DFT results

Crystal; Space group; Case; Functional; Remark; Result; experiment
Zn3La4; #148; -; DFT (r2SCAN); without LO-TO splitting; top zone-centre optical mode 126 cm⁻¹; -
CuBiW2O8; P1; at 10 GPa; PET-MAD-S 1.6+D3(BJ) (machine-learned potential); -; volume per atom 11.4 A^3/atom; CuBiW2O8 (P1) at ambient pressure: volume = 13.12 Å³/atom (diffraction)
ordered In0.6Ga0.4P0.4As0.6; #44; (010) in-plane biaxial strain of -3.6%; TPSSh; -; computed lowest direct band-gap energy E_dir 0.835 eV; -
PbTaNO2; Imma; -; hybrid DFT (HSE06); -; computed bandgap 1.79 eV; -
Mg3Ir4Si; #139; -; DFT-PBEsol; -; "c33 277.5 GPa; c44 106.0 GPa; Voigt-Reuss-Hill Poisson ratio ν_VRH 0.270; longitudinal wave velocity of the polycrystalline aggregate 5.004 km s⁻¹; vt (polycrystal) 2.811 km s⁻¹; Debye temperature from elastic wave velocities 387.1 K"; -
SnPbS2; #38; (001) in-plane biaxial strain of -1%; rVV10; doubtful; computed lowest direct band-gap energy E_dir 0.763 eV; -
YAlCu2O2Se2; P4mm; -; DFT (r2SCAN); -; "ρ 5.885 g/cc; average nearest-neighbour interatomic distance 2.228 Å; lattice parameter a 3.711 Å; lattice parameter c 8.868 Å; average distance from the Al site to its 4 nearest neighbors 1.907 Å"; -
MoHf2SiC4; #156; P3m1 ordering, 40% unlike pairs; DFT (r2SCAN); -; volume per atom 13.6 A^3/atom; -